Computed values

Within r2SCAN meta-GGA, N8 Si3 Zr3 (space group R3) is found to have a calculated maximum bandgap in the neighbourhood of the Fermi energy of 2.938 eV and a calculated gap between the highest occupied and lowest unoccupied levels of 2.938 eV.
Within r2SCAN meta-GGA, Ru1 Si1 Ti1 (001) (space group Pnma) (7.2 Å film) is found to have a workfunction of 3.62 eV.
Within GGA-PBE, a neutral Sn vacancy defect (VSn) (site 2 of 2) in Cd1 Mg1 O6 Sn2 (space group R3) (40-atom cell, from the pure elements) is found to have an E_form of 10.10 eV.
Within PET-OMat-S+D3(BJ) (machine-learned potential), InAlS3 (space group R3c) is found to have a heat of formation of -0.89 eV per atom.
Within PET-OMat-S (machine-learned potential), O4 Ti1 Zr1 (space group P2/c) is found to have a cell volume per atom of 13.2 Å3/atom.
A neutral Si vacancy defect (VSi) (next to 4 Co) in Co3 Ni1 Si8 (space group Cmmm) (24-atom cell, from the pure elements) was studied in GGA-PBEsol, where its E_form equals 2.73 eV.
Co6 Ge2 Si4 Zr1 (space group P3m1) was studied in WC, where its heat of formation equals -0.58 eV per atom.
F incorporated on the O sublattice (FO) (site 1 of 3) in Ge1 O6 Te2 (space group P21/c) (8.33% F) was studied in GGA-PBEsol (remark: doubtful), where its c-axis length equals 8.829 Å and its volumetric strain based on volume per atom equals 5.060 %.
Within GGA-PBEsol, Mo1 Ru1 (11-20) (space group P-6m2) (9.6 Å film) is found to have an average nearest-neighbor distance ⟨dNN⟩ of 2.583 Å, a separation of the film's two opposite outermost atomic planes of 7.973 Å and a minimum nearest-neighbour distance of 2.531 Å.
Within HSE06@PBE, Ge1 Hf1 O4 (space group I41/a) is found to have a calculated minimum vertical band gap of 6.272 eV.
Neutral interstitial C (C_i) in C1 Ge1 Si2 (space group P-4m2) (32-atom cell) was studied in GGA-PBE, where its maximum host-atom displacement equals 0.679 Å.
Vanadium incorporated on the Mo sublattice in Al6 Mo1 Ti1 (space group C2/m) (1 in 6) was studied in r2SCAN meta-GGA, where its unit-cell parameter a equals 9.231 Å, its length of lattice vector b equals 3.777 Å, its c-axis length equals 7.619 Å, its average distance from the impurity site to the 12 nearest atoms equals 2.764 Å and its volumetric strain based on volume per atom equals -0.129 %.
Within PW91, Li2CuW2O8 (space group P-1) is found to have a calculated bandgap energy of 0.47 eV.
A (001) slab of altaite (PbTe) (19.7 Å film) was studied in DFT-LDA (remark: doubtful: it includes the strain energy of another functional's geometry), where its surface energy per unit area equals 0.28 J/m^2.
A (110) slab of TiO2(B) (3.6 Å film) was studied in HSEsol, where its ionization potential equals 8.64 eV. As measured, TiO2 (P42/mnm) has an ionisation energy of 8 eV ((110) face).
The (11-20) surface of InGaZnO4 (space group R3m) (5.0 Å film) was studied in r2SCAN+rVV10, where its ionization potential equals 5.96 eV.
Within rev-vdW-DF2, a neutral Cl vacancy defect (VCl) in Cl3 Zr1 (space group P63/mcm) (24-atom cell, Cl-rich) is found to have an E_form of 4.35 eV.
Within DFT-LDA, As1 P1 Ru1 (100) (space group Pmn21) (7.3 Å film) is found to have a workfunction of 4.83 eV.
Within GGA-PBEsol, Hf1 O4 Ti1 (space group P21) is found to have a unit-cell parameter a of 4.830 Å, a length of lattice vector b of 4.922 Å and a c-axis length of 5.077 Å.
A nanosheet of Ni2 Se1 Te1 (space group R3m) (1 layer) was studied in PBE+D3(BJ) (remark: doubtful), where its workfunction equals 4.96 eV.
Within rev-vdW-DF2, a nanosheet of Nb1 Se1 Te1 (space group P-3m1) (5 layers) (remark: doubtful) is found to have a workfunction of 5.52 eV.
Within HSE06@PBE, M'-YTaO4 (010) (space group P2/c) (10.8 Å film) is found to have a calculated bandgap energy of 6.05 eV. As measured, bulk YTaO4 (P2/c) has a band gap of 5.1 eV (powder, absorption edge and luminescence excitation).
Within PET-OMat-S (machine-learned potential), Ta5 W3 (space group Im-3m) is found to have a cell volume per atom of 17.4 Å3/atom.
tetragonal GeO2 (001) (8.7 Å film) was studied in MACE-MPA-0 (machine-learned potential), where its surface energy per unit area equals 1.80 J/m^2.